Computed values

Task: estimate the rev-vdW-DF2 result for InSn (space group Pmmn) (remark: doubtful: it includes the strain energy of another functional's geometry).
Answer: formation enthalpy 0.00 eV per atom

Q: What does r2SCAN+D3(BJ)-ATM give for TaRhP (space group Pnma)?
A: The D(E) averaged from about 0.4 eV below to about 0.4 eV above E_F is 0.538 states/eV per atom.

Task: estimate the rVV10 result for YSnSe2O (space group Cmme).
Answer: unit-cell parameter a 5.528 Å, lattice parameter b 5.568 Å and unit-cell parameter c 15.16 Å

Task: estimate the PET-OMat-S (machine-learned potential) result for a neutral Ge vacancy in EuAu2Ge2 (space group I4/mmm) (25-atom cell, from the pure elements).
Answer: formation enthalpy 0.76 eV

Q: What does HSE06 give for a (100) slab of Mg3Hf2TiN6 (space group C2/m) (6.6 Å film)?
A: The surface energy per unit area is 1.17 J m-2.

Task: estimate the PET-OMat-S (machine-learned potential) result for FeB-type manganese monoboride (space group Pnma).
Answer: cell volume per atom 8.4 Å^3/atom
In the lab, MnB (Pnma) shows a volume of 8.58 Å³/atom (diffraction).

Task: estimate the HSE06 result for InAl2B3N6 (space group Cm).
Answer: calculated max. energy gap near E_F 2.828 eV and calculated occupied-unoccupied gap 2.828 eV

Q: What does PET-MAD-S 1.6 (machine-learned potential) give for CsRbBr2F2 (space group Cmcm)?
A: The formation enthalpy is -2.05 eV per atom.

Task: estimate the LDA result for La3Au2 (space group Fmmm).
Answer: D(E) averaged from about 0.4 eV below to about 0.4 eV above E_F 1.137 states/eV per atom

Task: estimate the r2SCAN result for a neutral N vacancy defect (Vac_N) (site 1 of 3) in HfZr3N2 (space group Cmmm) (24-atom cell, from the pure elements).
Answer: formation enthalpy 4.44 eV

Task: estimate the r2SCAN result for a (100) slab of plutonium(III) oxybromide (space group P4/nmm) (6.1 Å film).
Answer: magnetic moment 1.67 Bohr magnetons per atom

Task: estimate the SOGGA result for Ba3Ta2O7 (space group I4/mmm).
Answer: D(E) averaged from about 0.4 eV below to about 0.4 eV above E_F 0.253 states/eV per atom

Q: What does vdW-DF give for La3Rh9P2 (space group P-3m1)?
A: The D(E) averaged from about 0.4 eV below to about 0.4 eV above E_F is 0.634 states/eV per atom.

Task: estimate the PET-OMAD-S+D3(BJ) (machine-learned potential) result for ScAgTe2 (space group R3m).
Answer: formation enthalpy -0.71 eV per atom

Task: estimate the PBEsol result for Co2PdPtNi8 (space group C2/m).
Answer: volumetric mass density 10.96 g/cm³, average distance from each atom to its closest neighbor 2.476 Å, unit-cell parameter a 7.112 Å, lattice parameter b 7.129 Å, unit-cell parameter c 5.601 Å and angle between the a and c axes of the conventional cell 108.5 deg

Task: estimate the HSE06 result for Cu replacing Sn (Cu_Sn) (site 1 of 2) in PbSn3Te4 (space group Cmmm) (1 in 12).
Answer: calculated max. energy gap near E_F 0.268 eV and calculated occupied-unoccupied gap 0.000 eV